Calculated properties

Ag1 Cr2 Cu1 S8 Ti2 (#44), +2% uniaxial strain along [100] / DFT (r2SCAN) / largest spin moment on one atom 2.998 μB / energy relative to the unstrained cell 2.269 meV/atom / uniaxial stress, positive in tension 2.061 GPa
Ag3 O6 Sb1 V2 (#12) / DFT (r2SCAN) / largest spin moment on one atom 1.770 μB
CdMn2ZnSe4 (Pm) / DFT (PBEsol) (remark: not the ground state) / largest spin moment on one atom 4.226 μB
Eu2 P1 Si1 Zn1 (#36) / PBE+U / largest spin moment on one atom 6.710 μB
spinel MnCr2O4 / DFT (r2SCAN) / largest spin moment on one atom 4.385 μB
VF2 (P42/mnm), +1% biaxial strain in the (001) plane / DFT (PBEsol) / largest spin moment on one atom 2.690 μB / energy relative to the unstrained cell 0.714 meV/atom / mean in-plane stress, positive in tension 1.414 GPa
manganese sulfide (MnS) (#119), -1% biaxial strain in the (001) plane / hybrid DFT (HSE06) / largest spin moment on one atom 4.368 μB [experiment: unstrained MnS (α, Fm-3m): ordered moment = 5 μB (for Mn, low temperature, neutron diffraction)]
manganese bromide (MnBr2), 2D slab, on the lattice of FeBr2 / DFT (LDA) / largest spin moment on one atom 4.387 μB
copper chromium sulfide (CuCrS2) (#160), +3% biaxial strain in the (0001) plane / hybrid DFT (HSE06) / largest spin moment on one atom 3.096 μB [experiment: unstrained CuCrS2 (R3m): ordered moment = 2.37 μB (for Cr, by neutron diffraction)]
calcium manganese nitride (Ca2Mn2N) (#123) / DFT (PBE) (remark: doubtful: differences from other cells or methods may come from unequal k-meshes, smearings or other settings) / largest spin moment on one atom 3.243 μB
AgCrHfS4 (P2/m), +1.6% uniaxial strain along [100] / HSE03 / largest spin moment on one atom 3.057 μB
copper nickel selenide (Cu2NiSe3) (#187), at 1.5 GPa / DFT (PBEsol) (remark: doubtful: the smearing may have much effect on the result) / largest spin moment on one atom 0.006 μB
CoNi2TeO6 (R3), +1.5% shear strain between [11-20] and [0001] / DFT (PBE) / largest spin moment on one atom 2.547 μB / shear stress 0.868 GPa
copper bismuth manganese oxide (Cu2BiMn3O8) (#159) / PBE+U / largest spin moment on one atom 3.900 μB
hafnium tungsten chromium arsenide (Hf9WCr3As) (#194) / DFT (PBE) / largest spin moment on one atom 0.000 μB
spinel CdCr2S4, spins ferromagnetic / PBEsol+U / largest spin moment on one atom 3.081 μB [experiment: CdCr2S4 (normal cubic spinel, Fd-3m): ordered moment = 3 μB (single crystal, for Cr, 2 K, SQUID magnetometry)]
Mn2 Na2 O7 Si2 (#40) / PBE+U / largest spin moment on one atom 4.580 μB
Pb2NiB2O6 (P21/c) / PBE+U / largest spin moment on one atom 1.780 μB
lanthanum titanium aluminum oxide (LaTiAl2O6) (#121), at 1.5 GPa / HSE06+D3(BJ) / largest spin moment on one atom 0.749 μB
magnesium cobalt oxide (MgCoO2) (#31), +2% biaxial strain in the (010) plane, other dimensions held / AM05 / largest spin moment on one atom 2.498 μB
strontium cadmium rhenium oxide (Sr2CdReO6) (#225) / DFT (r2SCAN) / largest spin moment on one atom 0.789 μB
strontium lead neodymium oxide (SrPbNd4O8) (#38) / hybrid DFT (HSE06) / largest spin moment on one atom 2.893 μB
vanadium cobalt boride (V9CoB6) (#87) / DFT (PBE) / largest spin moment on one atom 0.790 μB
double perovskite Ba2NdNbO6 / PBEsol0 / largest spin moment on one atom 2.838 μB